Within PBE0, W2SO5 [P4mm, #99] (+0.5% isotropic strain within the (110) plane) is found to have a cell volume per atom of 19.3 Å³ per atom.
Within r2SCAN, ZnHg2CdTe2S2 [Cm, #8] is found to have an average nearest-neighbor distance around Te (CN = 4) of 2.766 Å and an average nearest-neighbor distance around S (CN = 4) of 2.548 Å.
Within r2SCAN, Zn4CaSe5 [I-4m2, #119] is found to have a cell volume per atom of 24.9 Å³ per atom.
Ge3Si3C2 [Cm] was studied in MS0, where its density of states within about 0.2 eV of the Fermi energy equals 0.047 states/eV per atom.
scheelite calcium tungstate was studied in PET-OMAD-S (machine-learned potential), where its cell volume per atom equals 12.8 Å³ per atom. When it is measured, the volume is 13.02 Å³/atom (298 K, diffraction).
Within HISS, PbBeGe2P4 [I-4, #82] (constrained to the BeCdGe2P4 lattice) is found to have a calculated band-gap energy of 0.00 eV.
Within HSE06, ZnAgSr2 [Amm2, #38] is found to have a density of states within about 0.2 eV of the Fermi energy of 0.620 states/eV per atom and a Fermi velocity averaged over the Fermi surface of 4.864 10⁵ m/s.
AgYNa2I5Br [P1, #1] was studied in PBEsol, where its calculated lowest direct band-gap energy E_dir equals 3.037 eV.
Within r²SCAN+SOC, LuCuOS [P4/nmm] (at 5 GPa) is found to have a calculated lowest direct band-gap energy E_dir of 1.957 eV.
Within LDA, Na3ClBr2 [P-3m1, #164] is found to have a harmonic mean of the directional hole effective masses of 0.978 m₀, a shear modulus (VRH average) of 14.84 GPa, an E_VRH of 37.79 GPa, an elastic constant C11 of 46.82 GPa and an elastic constant C12 of 16.19 GPa.
Be2Cd2Se3S [Cm] was studied in AK13, where its average electron effective mass equals 0.31 m₀.
SnInScSrO6 [R3, #146] was studied in SOGGA, where its average electron effective mass equals 0.32 m₀.
Hg2CuBS4 [I-4, #82] (+0.75% uniaxial deformation along [100]) was studied in PBEsol (remark: without LO-TO splitting), where its highest optical phonon frequency at Γ equals 613 1/cm.
Within HSE06, strontium orthoplumbate [Pbam, #55] is found to have a cell volume per atom of 15.6 Å³ per atom. Experimentally, it has a volume of 15.47 Å³/atom (diffraction).
PbTl2GeBr6 [R3, #146] was studied in GLLB-SC, where its harmonic mean of the directional hole effective masses equals 0.392 m₀.
silver indium telluride [I-42d, #122] (at 2 GPa) was studied in HSE06, where its lattice parameter a equals 6.436 Å, its cell parameter along the c axis equals 12.64 Å, its density equals 6.064 g cm⁻³, its ⟨dNN⟩ equals 2.766 Å, its minimum distance from Ag to its nearest neighbors equals 2.761 Å and its longest Ag–X distance (X = first-shell neighbor) equals 2.761 Å. Experiment gives AgInTe2 (chalcopyrite, I-42d) at ambient pressure a = 6.42, c = 12.59 Å (298 K) and a density of 6.12 g/cm³ (X-ray).